{"formula": "Ga2AlAsTe3", "sg": "Cm, #8", "xc": "DFT-r2SCAN", "atomic volume [Å³/atom]": 29.1}
{"formula": "Ho5CuS4", "sg": "C2/m, #12", "xc": "DFT-r2SCAN", "atomic volume [Å³/atom]": 21.0}
{"formula": "W3Si4", "sg": "I4/mmm", "xc": "r2SCAN+rVV10", "atomic volume [Å³/atom]": 13.7}
{"formula": "CaGeVO4", "sg": "Pnma, #62", "xc": "r2SCAN+U", "atomic volume [Å³/atom]": 13.1}
{"formula": "TlCuHfSe3", "sg": "Pnma, #62", "xc": "r2SCAN+rVV10", "atomic volume [Å³/atom]": 24.1}
{"formula": "V2O3(OH)2", "sg": "C2/m, #12", "xc": "r2SCAN+U+rVV10", "atomic volume [Å³/atom]": 9.5}
{"formula": "KCuSe", "sg": "P63/mmc", "xc": "r2SCAN+rVV10", "atomic volume [Å³/atom]": 23.6, "experiment": "volume 24.06 Å³/atom (diffraction)"}
{"formula": "ScGe3", "sg": "Cmcm, #63", "xc": "DFT-r2SCAN", "atomic volume [Å³/atom]": 18.5}
{"formula": "CaNiO3", "sg": "P63/mmc, #194", "xc": "r2SCAN+U", "atomic volume [Å³/atom]": 10.9}
{"formula": "Ag16Cu8IrO4(PO4)7", "sg": "P1, #1", "xc": "DFT-r2SCAN", "atomic volume [Å³/atom]": 12.8}
{"formula": "Pb27Ti2WO33", "sg": "P1", "xc": "r2SCAN+rVV10", "atomic volume [Å³/atom]": 18.1}
{"formula": "MgTaN2", "sg": "R-3m, #166", "xc": "DFT-r2SCAN", "atomic volume [Å³/atom]": 10.4}